{"formula": "scheelite-type hafnium germanate", "case": "Sb_{Ge} center, 1/4 substitution", "xc": "DFT (PBE)", "remark": "doubtful", "energy of substitution [eV]": 2.52}
{"formula": "Ta2Si", "sg": "I4/mcm", "case": "(101) surface, 9.7 Å film", "xc": "DFT (PBEsol)", "⟨dNN⟩ [Å]": 2.568, "geometric slab thickness excluding atomic radii [Å]": 8.178, "minimum nearest-neighbour distance [Å]": 2.515}
{"formula": "HfZrS4", "sg": "C2/m", "case": "sheet, 1 layer", "xc": "MACE-MPA-0+D3(BJ) (machine-learned potential)", "energy of cleavage [J m⁻²]": 0.42}
{"formula": "Ti₂MoSi₆(001) surface", "sg": "C222", "case": "film thickness 19.6 Å", "xc": "DFT (PBE)", "density of states within about 0.2 eV of the Fermi energy [states/eV per atom]": 0.497}
{"formula": "NbWSSe₃", "sg": "Pm", "xc": "DFT-LDA", "remark": "doubtful", "density of states within about 0.4 eV of the Fermi energy [states/eV per atom]": 0.463}
{"formula": "ordered Ta₀.₅Nb₀.₅Al₃", "sg": "C2/m", "case": "Fe_{Al} center (next to 8 Al, 2 Nb and 2 Ta), 1/18 substitution", "xc": "DFT (PBE)", "remark": "doubtful: it includes the strain energy of another functional's geometry", "energy of substitution [eV]": 1.01}
{"formula": "ZrPtS2Se2", "sg": "Pm", "xc": "rev-vdW-DF2", "hole effective mass (harmonic mean over directions) [mₑ]": 0.723}
{"formula": "NiAl₅", "sg": "P2/m", "xc": "DFT-LDA", "density of states within about 0.2 eV of the Fermi energy [states/eV per atom]": 0.376}
{"formula": "CdCl₂ (cadmium dichloride)", "sg": "R3̄m", "xc": "PBE+D3(BJ)", "average volume per atom [Å^3/atom]": 25.0, "experiment": "volume 24.94 Å³/atom (diffraction)"}
{"formula": "orthorhombic perovskite barium metatitanate", "case": "v_{Ti}⁰ center, in-plane strain: -1.6% biaxial, plane: (001), cell size: 30 atoms, μi = μi(pure element)", "xc": "RPBE", "remark": "doubtful: it includes the strain energy of another functional's geometry", "energy of formation [eV]": 13.75}
{"formula": "anhydrite (CaSO4)", "sg": "Cmcm", "xc": "PBE0@PBE", "calculated minimum direct energy gap [eV]": 9.405}
{"formula": "Cs2SiF6", "sg": "Fm-3m", "xc": "HSE06@PBE", "calculated minimum direct energy gap [eV]": 9.472}
{"formula": "alpha-elemental tantalum", "xc": "DFT (r2SCAN)", "K0 [GPa]": 202, "experiment": "bulk modulus 196 GPa (single crystal, 298 K, ultrasonic pulse superposition)"}
{"formula": "NaAlGe", "sg": "P4/nmm", "case": "(100) surface, 4.2 Å film", "xc": "DFT (r2SCAN)", "calculated band gap [eV]": 0.29}
{"formula": "PtSSe", "case": "As_{S} center in a sheet, dopant: As, 25%", "xc": "DFT (r2SCAN)", "density of states within about 0.4 eV of the Fermi energy [states/eV per atom]": 0.408}
{"formula": "LiSiNO", "sg": "Pca2₁", "case": "Li_{Si}⁰ center, 32-atom host supercell, chemical potentials taken from the elemental phases", "xc": "DFT (PBE)", "energy of formation [eV]": 8.47}
{"formula": "TiNbC", "sg": "P3m1", "xc": "DFT (PBEsol)", "density of states within about 0.2 eV of the Fermi energy [states/eV per atom]": 1.014, "average electron speed at the Fermi level [10⁵ m/s]": 2.518}
{"formula": "MgGeO₃ (magnesium metagermanate)", "sg": "C2/m", "case": "(100) slab, film thickness 21.3 Å", "xc": "DFT (PBEsol)", "electron affinity [eV]": 4.47}
{"formula": "α-disodium disulfide(101̄0) surface", "sg": "P6̄2m", "case": "film thickness 17.7 Å", "xc": "DFT (PBE)", "calculated minimum direct energy gap [eV]": 1.192}
{"formula": "In₄Ga₂TeSe₅", "sg": "Cm", "case": "2D sheet, 2-layer-thick film", "xc": "PBE+D4", "E_vac − E_VBM [eV]": 5.45}
{"formula": "cubic aluminum monophosphide", "xc": "DFT (PBEsol)", "average volume per atom [Å^3/atom]": 20.5}
{"formula": "CrAu₇", "sg": "Fm3̄m", "case": "Au_{Cr}⁰ center, 32-atom host supercell", "xc": "DFT (r2SCAN)", "density of states within about 0.4 eV of the Fermi energy [states/eV per atom]": 0.296, "near-EF spin polarization [%]": -2.46, "total spin magnetic moment of the cell [μ_B]": 13.07, "max. atomic spin moment ms [μ_B]": 3.832}
{"formula": "BiSbSTe₂", "sg": "R3m", "xc": "PBE0@PBE", "calculated minimum direct energy gap [eV]": 0.517}
{"formula": "ordered Sc₀.₅Ga₀.₅N", "sg": "P3m1", "xc": "DFT (r2SCAN)", "cell length a [Å]": 3.373, "lattice constant c [Å]": 5.266, "mass density [g/cc]": 4.567, "⟨dNN⟩ [Å]": 1.990, "minimum nearest-neighbour distance [Å]": 1.946}
{"formula": "InN (indium mononitride)", "case": "(112̄0) slab, film thickness 5.3 Å", "xc": "PW91", "remark": "doubtful: it includes the strain energy of another functional's geometry", "surface energy σ [J m⁻²]": 1.35}
{"formula": "ordered InAs₀.₆Sb₀.₄(100) surface", "sg": "I4̄m2", "case": "film thickness 4.4 Å", "xc": "DFT (PBEsol)", "surface energy σ [J m⁻²]": 0.42}
{"formula": "NaBaP", "sg": "P6̄2m", "xc": "DFT (PBEsol)", "calculated minimum direct energy gap [eV]": 0.802}
{"formula": "ordered MgS₀.₅Se₀.₅", "sg": "P3m1", "xc": "DFT (PBE)", "calculated band gap [eV]": 2.76}
{"formula": "NaHg₂(101̄0) surface", "sg": "P6/mmm", "case": "film thickness 17.9 Å", "xc": "DFT (PBE)", "density of states within about 0.2 eV of the Fermi energy [states/eV per atom]": 0.385}
{"formula": "ThSb (thorium monoantimonide)", "sg": "Fm3̄m", "xc": "DFT-LDA", "density of states within about 0.2 eV of the Fermi energy [states/eV per atom]": 0.761, "average electron speed at the Fermi level [10⁵ m/s]": 5.901}
{"formula": "NbSTe", "sg": "R3m", "case": "2D sheet, 1-layer-thick film", "xc": "rev-vdW-DF2", "calculated band gap [eV]": 0.00}
{"formula": "Hf₂TiCN₂", "sg": "P3m1", "case": "F_{C} center, 1/4 substitution", "xc": "MS2", "density of states within about 0.4 eV of the Fermi energy [states/eV per atom]": 0.331}